DFT results

| Compound | Symmetry | Functional | Volume [Å³ per atom] | observed |
|---|---|---|---|---|
| Na2PdC2 | P-3m1 | r2SCAN | 18 | - |
| Pa2Os | I4/mcm | r2SCAN+rVV10 | 22 | - |
| Nb6Co7 mu phase | - | r2SCAN | 14 | - |
| AgCu2SbS4 | Pmn21 | r2SCANh | 21 | - |
| Zr4SiC3 | P63/mmc | r2SCAN | 15 | - |
| Sc4TeS2 | Cmcm | r2SCAN+rVV10 | 20 | - |
| InAsSe | P-1 | r2SCAN+rVV10 | 27 | - |
| ZnInAlO4 | Cmcm | r2SCAN | 12 | - |
| Sc2S | R-3m | r2SCAN | 21 | - |
| Y11Ni4Al9 | Cmmm | r2SCAN | 22 | - |
| TaNb2Mo2 | Cmcm | r2SCAN | 17 | - |
| GaAlSb2 | P-4m2 | r2SCAN | 29 | - |
| Ca2SF2 | P-3m1 | r2SCAN | 17 | - |
| Ba3GeO4 | Pnma | r2SCAN | 20 | - |
| Mg3Nb2O8 | C2/m | r2SCAN+rVV10 | 12 | - |
| antifluorite Mg2Sn | Fm-3m | r2SCAN | 26 | volume 25.73 Å³/atom (diffraction) |
| CaY2Se2S2 | Pnma | r2SCAN+rVV10 | 25 | - |
| ordered Hf0.875Zr0.125O2 | P-1 | r2SCAN | 12 | - |
| SrCu2As2 | I4/mmm | PBEsol | 18 | - |
| Sc3Al5O12 | Ia-3d | r2SCAN0 | 10 | - |
| Zr2Te3 | C2/m | r2SCAN | 29 | - |
| Ac3Al2Sn2 | Immm | r2SCAN+rVV10 | 32 | - |
| GeTe3 | Pmm2 | HSEsol | 29 | - |
| CrV(P2O7)2 | P1 | r2SCAN+U | 13 | - |